Mo2AlSb3 [No. 115]
functional: DFT (r2SCAN)
volume: 19.6 Å³ per atom

α-Ta2C [P-3m1]
functional: DFT (r2SCAN)
volume: 13.8 Å³ per atom
measured: volume = 13.77 Å³/atom (293 K, diffraction)

Ir2CuAl4 [No. 166]
functional: PET-OMAD-S (machine-learned potential)
volume: 14.6 Å³ per atom

Sn3N4 [No. 166]
functional: DFT (PBEsol)
volume: 13.0 Å³ per atom

AlScGe2O7 [C2]
functional: r²SCAN+rVV10
volume: 11.2 Å³ per atom

Zn3Ge5 [No. 166]
functional: DFT (r2SCAN)
volume: 18.1 Å³ per atom

NbSi [No. 198]
functional: DFT (PBEsol)
volume: 15.7 Å³ per atom

ZnHfO3 [No. 62]
functional: MACE-MPA-0 (machine-learned potential)
volume: 11.6 Å³ per atom

Mg3Te2Se [Immm]
functional: SevenNet-l3i5 (machine-learned potential)
volume: 24.7 Å³ per atom

BaZnTe2O7 [No. 40], -3% (001) biaxial strain
functional: DFT (r2SCAN)
volume: 13.6 Å³ per atom
measured: unstrained BaZnTe2O7 (Ama2): volume = 14.12 Å³/atom (296 K, diffraction)

W2Nb2S4TeSe3 [No. 6]
functional: r²SCAN+rVV10
volume: 20.8 Å³ per atom

Ti4C5 [No. 87]
functional: DFT (r2SCAN)
volume: 11.2 Å³ per atom

Hf3TaCN3 [No. 47]
functional: DFT (r2SCAN)
volume: 11.5 Å³ per atom

VNi2Si2 [No. 139]
functional: hybrid DFT (HSE06)
volume: 12.2 Å³ per atom

Y2CuAl3 [Cm]
functional: HSE12s
volume: 20.5 Å³ per atom

ScCu2O4 [No. 88]
functional: DFT (r2SCAN)
volume: 9.9 Å³ per atom

CsCl-type CoSi, -0.75% (001) biaxial strain
functional: DFT (r2SCAN)
volume: 10.5 Å³ per atom

HfZn2Ge [No. 123]
functional: r²SCAN+SOC
volume: 16.0 Å³ per atom

Ge3Sn3Se2Te4 [No. 12]
functional: PET-MAD-S 1.6 (machine-learned potential)
volume: 28.9 Å³ per atom

TaAu6Al [No. 123]
functional: DFT (PBEsol)
volume: 17.0 Å³ per atom

Mg2GeO4 [No. 74], +2% [001] uniaxial strain
functional: hybrid DFT (HSE06)
volume: 10.4 Å³ per atom
measured: unstrained Mg2GeO4 (Fd-3m): volume = 10.01 Å³/atom (diffraction)

Mg3ZnO4 [No. 166]
functional: DFT (LDA)
volume: 9.2 Å³ per atom

K3RbAg2Sb2 [No. 6]
functional: DFT (r2SCAN)
volume: 35.2 Å³ per atom

In2Ga2As3Sb [No. 156]
functional: GFN1-xTB (tight binding)
volume: 26.6 Å³ per atom

Y3PS2 [No. 71]
functional: DFT (r2SCAN)
volume: 21.7 Å³ per atom

Ru2Rh [R32]
functional: r²SCAN+D3(BJ)+SOC
volume: 13.4 Å³ per atom

NaC [No. 189]
functional: DFT (r2SCAN)
volume: 16.2 Å³ per atom
measured: NaC (I41/acd): volume = 18.01 Å³/atom (diffraction)

Cu2SiS3 [No. 44]
functional: PBEsol+D3
volume: 16.9 Å³ per atom

Sn2Sb2Se5 [Cm]
functional: DFT (LDA)
volume: 26.8 Å³ per atom

Li4IClBr2 [No. 82]
functional: vdW-DF-cx
volume: 26.5 Å³ per atom

Ag3Tl2BiO6 [No. 12]
functional: hybrid DFT (HSE06)
volume: 16.9 Å³ per atom

NiAs-type ScTe [P63/mmc], +1% uniaxial strain along [1-100]
functional: HISS
volume: 25.5 Å³ per atom